{"formula": "MnNiSi", "sg": "No. 189", "xc": "r2SCAN meta-GGA", "cell volume per atom [Å³ per atom]": 12}
{"formula": "SiC", "sg": "P-3m1", "xc": "r2SCAN meta-GGA", "cell volume per atom [Å³ per atom]": 10, "expt.": "SiC (24-layer polytype, R3m): volume = 10.37 Å³/atom (diffraction)"}
{"formula": "Zr7C6O2", "sg": "P-3m1", "xc": "r2SCAN meta-GGA", "cell volume per atom [Å³ per atom]": 13}
{"formula": "TiRuGe", "sg": "Pnma", "xc": "r2SCAN meta-GGA", "cell volume per atom [Å³ per atom]": 15}
{"formula": "Pd12Cu3Sb4", "sg": "No. 176", "xc": "r2SCAN meta-GGA", "cell volume per atom [Å³ per atom]": 16}
{"formula": "LaH3", "sg": "No. 221", "xc": "HSE06 hybrid DFT", "cell volume per atom [Å³ per atom]": 25}
{"formula": "NbRh3Ga2", "sg": "No. 11", "xc": "r2SCAN meta-GGA", "cell volume per atom [Å³ per atom]": 14}
{"formula": "HfMn2", "sg": "No. 194", "xc": "r2SCAN meta-GGA", "cell volume per atom [Å³ per atom]": 16, "expt.": "volume = 14.79 Å³/atom (diffraction)"}
{"formula": "Hf2HgSnB3", "sg": "P-3m1", "xc": "r2SCAN meta-GGA", "cell volume per atom [Å³ per atom]": 15}
{"formula": "LiGdCu8Mg2Si4Te4Se12", "sg": "No. 6", "xc": "r2SCAN meta-GGA", "cell volume per atom [Å³ per atom]": 23}
{"formula": "MgNi10Pt17Ag8", "sg": "No. 164", "xc": "r2SCAN meta-GGA", "cell volume per atom [Å³ per atom]": 15}
{"formula": "ThZnAsN", "sg": "No. 166", "xc": "r2SCAN meta-GGA", "cell volume per atom [Å³ per atom]": 19}
{"formula": "B4AsP3", "sg": "P3m1", "xc": "r²SCAN+rVV10", "cell volume per atom [Å³ per atom]": 12}
{"formula": "BaSrMg4Mn2Rh3Pd4", "sg": "No. 8", "xc": "r²SCAN+rVV10", "cell volume per atom [Å³ per atom]": 20}
{"formula": "GdCuAuGe24Si32P5", "sg": "No. 1", "xc": "r2SCAN meta-GGA", "cell volume per atom [Å³ per atom]": 21}
{"formula": "PtBr2F2", "sg": "No. 53", "xc": "rev-vdW-DF2", "cell volume per atom [Å³ per atom]": 19}